First-principles data

Ga5Al3Sb4As4 (Amm2), -3% uniaxial strain along [100]
functional: r²SCAN
mean atomic volume: 25.4 Å^3/atom

NaInP2Se3S3 (P1)
functional: rVV10
mean atomic volume: 24.5 Å^3/atom

MgHfAu4Zn2 (P4/mmm)
functional: DFT-LDA
formation energy: -0.44 eV per atom

C15 Laves phase BaPd₂ (Fd-3m, cubic)
functional: GGA-PBEsol
formation energy: -0.62 eV per atom

O1 Sn2 (P-3m1, trigonal)
functional: LDA (VWN)
calculated band gap: 0.00 eV

Ag1 Rh1 S2 (R3m, rhombohedral)
functional: RPA@r²SCAN
structural energy difference relative to the R-3m form: 25.89 meV atom⁻¹

ordered Mg₀.₇₅Cd₀.₂₅O (Pmmm, orthorhombic)
functional: GGA-PBEsol
mean atomic volume: 10.4 Å^3/atom

ordered SrSe₀.₂₅Te₀.₂₅S₀.₅ (Cmmm, orthorhombic)
functional: TASK
calculated band gap: 3.42 eV

TiTaMo2 (F-43m)
functional: DFT-LDA
formation energy: -0.10 eV per atom

ordered Cd₀.₁₂₅Zn₀.₈₇₅S₀.₆₂₅Se₀.₃₇₅ (P3m1, trigonal)
functional: GGA-PBEsol
minimum optical phonon frequency ω_min at the Γ point (imaginary modes negative): 26.36 cm^-1

Ag4 Ge1 Zn4 (I4/mmm, tetragonal)
functional: r²SCAN
mean atomic volume: 16.0 Å^3/atom

H2 Lu1 O2 Y1 (P-4m2, tetragonal), at the lattice parameters of LaYO₂H₂
functional: r²SCAN
ε(0): 25.8

barium antimonate (P4/mmm, tetragonal), (001)-plane biaxial strain: -1%
functional: vdW-DF-C09
mean atomic volume: 14.8 Å^3/atom
measured: unstrained BaSb2O6 (P-31m): volume 15.59 Å³/atom (294 K, diffraction)

H4 Pt1 Sr2 (I4/mmm, tetragonal)
functional: vdW-DF3-opt1
mean atomic volume: 14.1 Å^3/atom

Cd1 Cu1 O1 S1 (P4/nmm, tetragonal), (100)-plane biaxial strain: +1.5%
functional: GGA-PBEsol
mean atomic volume: 16.1 Å^3/atom

Ag2 Ge1 Te4 Zn1 (I-4, tetragonal), [100], [001] shear strain component = +2.4%
functional: MACE-MPA-0 (machine-learned potential)
minimum optical phonon frequency ω_min at the Γ point (imaginary modes negative): 30.91 cm^-1